Formula & Symmetry & Case & Method & Remark & Result & measured \\
\hline
hexagonal GaTe & - & Ir substituting for Te (Ir_Te), 1 out of 16 & r2SCAN+D3(BJ) & - & calculated widest gap near the Fermi level 0.626 eV; calculated gap between filled and empty levels 0.000 eV & GaTe (P63/mmc): smallest direct gap = 1.45 eV (film, optical transmission) \\
2H-NbS2 & P63/mmc & - & r2SCAN+rVV10 & doubtful: a missing or small moment may come from starting with too little spin, or none & density of states within about 0.4 eV of the Fermi level 0.693 states/eV per atom & - \\
TiV7 & R-3m & Hf substituting for Ti, 1 in 4 & DFT (r2SCAN) & - & density of states within about 0.4 eV of the Fermi level 1.567 states/eV per atom & - \\
Gd2CoAl4Ge2 & I4/mmm & (100) surface, 8.2 Å film & DFT (PBEsol) & - & density of states within about 0.2 eV of the Fermi level 0.661 states/eV per atom; spin polarisation near the Fermi level -12.23 %; largest spin moment on one atom 7.053 μB & - \\
CaRuSn intermetallic & P4/nmm & - & PET-OMAD-S (machine-learned potential) & without LO-TO splitting & top optical phonon 229 cm-1 & - \\
CaNi2In2 intermetallic & I4/mmm & - & SevenNet-l3i5 (machine-learned potential) & - & shear modulus (Hill average) 17.70 GPa; Young's modulus (Hill average) 49.39 GPa; elastic constant C11 100.3 GPa; elastic constant C12 55.79 GPa; elastic constant C13 74.74 GPa; elastic constant C33 102.3 GPa & - \\
Ga5Al3Se4S4 & P3m1 & Sb substituting for S (site 1 of 4), 1 in 12 & HSE06+D3(BJ) & doubtful & net spin moment of the cell 1 μB & - \\
Y3Sn7 intermetallic & Cmmm & (1 0 0) facet, 6.5 Å slab & DFT (PBEsol) & - & calculated band gap 0.00 eV & - \\